Computed values

At the r²SCAN level, SrNiSnH2 (space group P6_3/mmc) shows a volume per atom of 15.5 Å³ per atom. According to r²SCAN, CuSnO3 (space group P-1) has a volume per atom of 11.7 Å³ per atom. In experiments on CsZn4As3 (P4/mmm), the volume is 23.08 Å³/atom (200 K, diffraction). At the HSE level, CsZn4As3 (space group P4/mmm) shows a volume per atom of 23.8 Å³ per atom. In experiments on CoF3 (R-3c), the volume is 12.09 Å³/atom (diffraction). At the r²SCAN+U level, CoF3 (space group C2) shows a volume per atom of 13.5 Å³ per atom. According to GGA-PBE, Sm2MgPdO6 (space group P2_1/c) has a volume per atom of 12.1 Å³ per atom. According to r²SCANh, LaBiO2Cl2 (space group Imma) has a volume per atom of 19.3 Å³ per atom. At the GGA-PBE level, Cs3BiTe3 (space group R3c) shows a volume per atom of 52.6 Å³ per atom. Experiment gives Ba2As (I4/mmm) a volume of 38.07 Å³/atom (diffraction). At the r²SCAN level, Ba2As (space group P-3m1) shows a volume per atom of 54.3 Å³ per atom. According to r²SCAN, ordered Sr0.5Ca1.5Si (space group I-42d) has a volume per atom of 32.2 Å³ per atom. According to GGA-PBE, ErPdPt2 (space group P4/mmm) has a volume per atom of 17.2 Å³ per atom. According to r²SCAN, GeNb3Se6 (space group P63/mcm) has a volume per atom of 22.4 Å³ per atom. At the r²SCAN level, RbV(AsO4)2 (space group C2/m) shows a volume per atom of 15.4 Å³ per atom. At the r²SCAN level, SrB2C6 (space group P6/mmm) shows a volume per atom of 12.5 Å³ per atom. According to r²SCAN, NaLi2MgF5 (space group Cmcm) has a volume per atom of 10.0 Å³ per atom. At the r²SCAN+U level, MgNiF5 (space group P-1) shows a volume per atom of 13.6 Å³ per atom. At the HSE level, Ruddlesden-Popper Sr2HfO4 shows a volume per atom of 15.2 Å³ per atom. According to r²SCAN, Rb3LaF6 (space group R3) has a volume per atom of 23.0 Å³ per atom. At the r²SCAN+rVV10 level, BeGaReO6 (space group P1) shows a volume per atom of 14.2 Å³ per atom. At the HSE level, K2LiSb (space group Cmcm) shows a volume per atom of 35.7 Å³ per atom. According to GGA-PBE, Li2SnN2 (space group P-3m1) has a volume per atom of 10.3 Å³ per atom. According to r²SCAN+U, Co2O(PO4) (space group P-1) has a volume per atom of 10.4 Å³ per atom. According to GGA-PBE, ordered Na0.2Li0.8F (space group C2/m) has a volume per atom of 9.5 Å³ per atom. According to r²SCAN+rVV10, YTeCl (space group P4/nmm) has a volume per atom of 25.2 Å³ per atom. According to r²SCAN+rVV10, CsSnBSe3 (space group P-1) has a volume per atom of 31.4 Å³ per atom. At the r²SCAN+rVV10 level, Li2TcBr6 (space group C2/m) shows a volume per atom of 25.7 Å³ per atom. At the r²SCAN+rVV10 level, CsZnP (space group P4/nmm) shows a volume per atom of 25.8 Å³ per atom. According to r²SCAN, Sc4Fe2AlSi3 (space group P2_1/m) has a volume per atom of 17.0 Å³ per atom. At the r²SCAN level, Cs4Cu4Se5 (space group C2/m) (no spin) shows a volume per atom of 30.3 Å³ per atom. At the GGA-PBE level, Zr5RhSb3 (space group P6_3/mcm) shows a volume per atom of 21.3 Å³ per atom. According to r²SCAN, LaMn2F7 (space group I4/mmm) has a volume per atom of 11.8 Å³ per atom. According to r²SCAN, ScAl2 (space group P6/mmm) has a volume per atom of 18.2 Å³ per atom. According to r²SCAN+rVV10, K2CuFeI6 (space group P2_1/c) has a volume per atom of 33.7 Å³ per atom.